Computed values

## hexagonal Na3Sb (space group P63/mmc)
PBEsol results
theoretical smallest direct gap: 0.439 eV
experimental value: band gap = 1.1 eV (α)

## hexagonal Hf3 N8 Si3 (space group P$\bar{6}$, #174)
PBE results
directionally averaged hole effective mass (harmonic mean): 3.823 m0

## orthorhombic Ge1 Pd2 Si1 (space group Pmc2$_1$, #26)
PBEsol results
longest center-to-vertex distance in the Pd coordination polyhedron: 2.921 Å

## trigonal Cu2 Ga1 O4 Sc1 (space group P$\bar{3}$m1, #164)
r2SCAN results
formation enthalpy: -2.02 eV per atom

## hexagonal Re1 S4 Ta1 (space group P$\bar{6}$m2, #187)
r2SCAN results
near-Fermi-level density of states (DOS, window half-width ≈ 0.2 eV): 0.680 states/eV per atom
maximum site-projected spin moment: 0.003 Bohr magnetons

## hexagonal C1 Hf2 N3 W2 (space group P$\bar{6}$m2, #187)
PET-OMat-S (machine-learned potential) results
remark: without LO-TO splitting
maximum zone-center phonon frequency (no LO-TO splitting): 606 1/cm

## orthorhombic molybdenum trioxide (MoO$_3$) (space group Cmcm, #63), (010)-plane biaxial strain: -1.6%
rev-vdW-DF2 results
cell volume per atom: 12.6 Å^3/atom
experimental value: unstrained MoO3 (Pnma): volume = 12.69 Å³/atom (diffraction)

## rhombohedral Al2 S1 Se1 (space group R3m, #160), (0001)-plane biaxial strain: +1.2%
PBE+D4 results
cell volume per atom: 23.1 Å^3/atom

## tetragonal As1 In2 P1 (space group P$\bar{4}$m2, #115)
GFN1-xTB (tight binding) results
cell volume per atom: 27.3 Å^3/atom

## monoclinic GST (Ge$_2$Sb$_2$Te$_5$) (space group Cm, #8), (001)-plane biaxial strain: +2%
PBE results
remark: doubtful
strain energy: 6.001 meV atom⁻¹

## orthorhombic tantalum pentoxide (Ta$_2$O$_5$) (space group Pmm2, #25)
HSE06@PBE results
theoretical smallest direct gap: 4.417 eV
experimental value: Ta2O5 (Amm2): band gap = 4.0 eV (powder, diffuse reflectance)

## orthorhombic As2 Ge1 S2 Te2 (space group Imm2, #44), at p = 3 GPa
PET-MAD-S 1.6 (machine-learned potential) results
cell volume per atom: 23.7 Å^3/atom

## monoclinic As1 Au2 Bi1 O8 (space group C2, #5), ε_[100] = +3%, uniaxial
PW91 results
remark: doubtful
directionally averaged hole effective mass (harmonic mean): 4.465 m0

## NiAg2Cu4 (space group I4mm)
PBEsol results
a: 2.763 Å
cell parameter along the c axis: 23.25 Å
theoretical density: 9.894 g/cm³
mean nearest-neighbour (NN) spacing: 2.504 Å
min. Ni–1NN distance: 2.422 Å
longest center-to-vertex distance in the Ni coordination polyhedron: 2.424 Å

## trigonal Cr1 N3 Ti1 W1 (space group P3m1, #156), at p = 6 GPa
PBEsol results
a: 2.927 Å
cell parameter along the c axis: 7.348 Å
theoretical density: 9.921 g/cm³
mean nearest-neighbour (NN) spacing: 2.057 Å
average W-site bond length (6 nearest neighbors): 2.148 Å

## monoclinic Hf1 Pt1 Te4 (space group P2/m, #10)
LDA results
near-Fermi-level density of states (DOS, window half-width ≈ 0.2 eV): 0.412 states/eV per atom

## monoclinic Nb1 O8 Ti1 V2 (space group C2/m, #12)
PBEsol results
near-Fermi-level density of states (DOS, window half-width ≈ 0.4 eV): 0.489 states/eV per atom
spin polarization near the Fermi level: 91.38 %
maximum site-projected spin moment: 1.323 Bohr magnetons

## orthorhombic Fe5 Mg1 O8 (space group Imm2, #44)
PBE+U results
cell volume per atom: 11.2 Å^3/atom

## cubic titanium dioxide (space group Fm$\bar{3}$m, #225)
GFN1-xTB (tight binding) results
cell volume per atom: 9.1 Å^3/atom
experimental value: TiO2 (P42/mnm): volume = 10.41 Å³/atom (diffraction)

## orthorhombic Li4 O8 Se1 Te1 (space group Amm2, #38), (001)-plane biaxial strain: +1.5%
PBEsol results
cell volume per atom: 11.6 Å^3/atom

## monoclinic Mo1 O8 Ta1 V1 (space group Cm, #8), (100)-plane biaxial strain: -3%
PBEsol results
directionally averaged hole effective mass (harmonic mean): 2.223 m0
strain energy: 23.14 meV atom⁻¹
mean in-plane stress σ$_∥$ (positive = tensile): -9.625 GPa

## trigonal Mo1 S1 Se3 Sn1 (space group P3m1, #156)
rSCAN results
remark: doubtful: it includes the strain energy of another functional's geometry
formation enthalpy: -0.37 eV per atom

## gallium(II) sulfide (GaS), 2D form, -0.8% in-plane uniaxial strain perpendicular to the shortest lattice vector
PET-OMat-S (machine-learned potential) results
remark: without LO-TO splitting
maximum zone-center phonon frequency (no LO-TO splitting): 348 1/cm

## orthorhombic Hf1 S8 Zr3 (space group Amm2, #38)
SevenNet-l3i5 (machine-learned potential) results
formation enthalpy: -1.33 eV per atom